How well do first-principles methods describe NaLi2BP2O8 (P-1)?

Volume: calculated: DFT (r2SCAN) 10.48 Å³/atom; r2SCAN+rVV10 10.32 Å³/atom | lab: 10.50 Å³/atom (293 K, diffraction)
Density: calculated: r2SCAN+rVV10 2.73 g/cm³; DFT (r2SCAN) 2.69 g/cm³ | lab: 2.684 g/cm³ (triclinic, single crystal, from X-ray cell)